Calculated properties

Q: What does DFT-r2SCAN give for Ba6Zn6HfS14 in I4/mcm?
A: The calculated direct band gap is 2.41 eV and the calculated SOC-corrected band gap is 2.30 eV.

Q: What does DFT-HSE06 give for Fr3KSe2 in P-4m2?
A: The calculated direct band gap is 2.21 eV, the calculated SOC-corrected band gap is 2.04 eV and the calculated minimum direct band gap with spin-orbit coupling is 2.17 eV.

Q: What does DFT-HSE06 give for CsSrCuBr4 in P21/m?
A: The calculated direct band gap is 4.13 eV and the calculated SOC-corrected band gap is 4.05 eV.

Q: What does DFT-HSE06 give for LaYZn2As2O2 in P4mm?
A: The calculated direct band gap is 1.58 eV and the calculated SOC-corrected band gap is 1.49 eV.

Q: What does DFT-HSE06 give for Na3VO4·3H2O in R3?
A: The calculated direct band gap is 5.73 eV and the calculated SOC-corrected band gap is 5.71 eV.

Task: estimate the DFT-HSE06 result for C24H20N4O4 in P-1.
Answer: calculated direct band gap 3.16 eV and calculated SOC-corrected band gap 3.12 eV

Q: What does DFT-HSE06 give for In2WO6 in Pnnm?
A: The calculated direct band gap is 3.90 eV, the calculated SOC-corrected band gap is 3.88 eV and the calculated minimum direct band gap with spin-orbit coupling is 3.88 eV.

Experiment gives SrIBr (Pnma) an optical gap of 5.7 eV (78 K).
Q: What does DFT-HSE06 give for SrIBr (strontium bromide iodide) in C2/m?
A: The calculated direct band gap is 5.08 eV, the calculated SOC-corrected band gap is 4.85 eV and the calculated minimum direct band gap with spin-orbit coupling is 4.85 eV.